First-principles data

Within r²SCAN, Hf₂V₃Cu (space group R3̄m) is found to have a reflectivity at 589 nm of 61.99 % and a refractive index at 193 nm of 1.212.
UCu2P2 (space group P-3m1) (+2.25% biaxial strain in the (10-10) plane) was studied in GGA-PBEsol (remark: doubtful), where its net spin moment equals 0.40 μ_B/atom.
Within MACE-MPA-0 (machine-learned potential), BAl₄P₄As (space group I4̄) is found to have a frequency of the lowest Γ-point optical mode (negative values denote imaginary frequencies) of 134.2 cm^-1.
Within GGA-PBEsol, VAu2 (space group Cmcm) (-4.5% uniaxial strain along [100]) is found to have a lattice parameter a of 8.038 Å, a cell parameter along the b axis of 4.871 Å, a lattice parameter c of 4.823 Å, a ρ_calc of 15.65 g/cm^3, a mean nearest-neighbour (NN) spacing of 2.668 Å and a distance from gold to the closest atom in its first coordination shell of 2.656 Å. In the lab, VAu2 (Cmcm) shows a = 8.482, b = 4.81, c = 4.684 Å (diffraction, on the paper's own axes).
CsRbBr2I4 (space group R-3m) was studied in GGA-PBEsol, where its directional harmonic mean hole mass ⟨1/m_h*⟩⁻¹ equals 1.576 m₀, its G_VRH equals 3.64 GPa, its Young's modulus E in the Hill approximation equals 9.61 GPa, its elastic stiffness coefficient c11 equals 16.71 GPa and its elastic stiffness coefficient c12 equals 7.93 GPa.
Within SevenNet-l3i5+D3(BJ) (machine-learned potential), cubic perovskite SnTiO₃ (relaxed from Pm-3m) is found to have a cell volume per atom of 12.1 Å3/atom.
Within N12, Cu2HgTiSeTe3 (space group Cm) is found to have a ΔH_f of -0.24 eV/atom.
Within GGA-PBEsol, Hf₂Co₆C (space group Fm3̄m) (ferromagnetic configuration) is found to have a density of states within about 0.2 eV of the Fermi energy of 0.552 states/eV per atom, a near-E_F spin polarization of -32.57 % and a highest spin moment of any atom of 0.365 Bohr magnetons.
BeCdHg₄Zn₂Te₈ (space group Cm) was studied in PET-OMat-S (machine-learned potential), where its ΔH_f equals -0.26 eV/atom.
Pt4S3SeTe4 (space group P3m1) was studied in rev-vdW-DF2, where its ΔH_f equals -0.02 eV/atom.
Sc₂P₂Se₃Te₃ (space group Pm) (4 GPa) was studied in GW (G₀W₀@HSE06) (remark: doubtful), where its computed E_g^dir equals 0.449 eV.
Within r²SCAN, KAcCl4 (space group Imma) is found to have a cell volume per atom of 31.1 Å3/atom.
IrCr2AsO8 (space group Cmmm) was studied in r²SCAN (remark: doubtful), where its net spin moment equals 0.33 μ_B/atom.
Within r²SCAN, barium manganese tungstate (Ba₂MnWO₆) (space group I4/mmm) (remark: not the ground state) is found to have a bulk elastic modulus of 137 GPa.
Within HSE, Lu₃MnFeSb₃O₁₄ (space group R3̄m) (in the La₃MnFeSb₃O₁₄ lattice) is found to have a net spin moment of 0.41 μ_B/atom.
Within HSE, platinum tetrafluoride (PtF₄) (space group I4₁md) (-0.75% [110] uniaxial strain) is found to have a computed energy gap of 3.39 eV.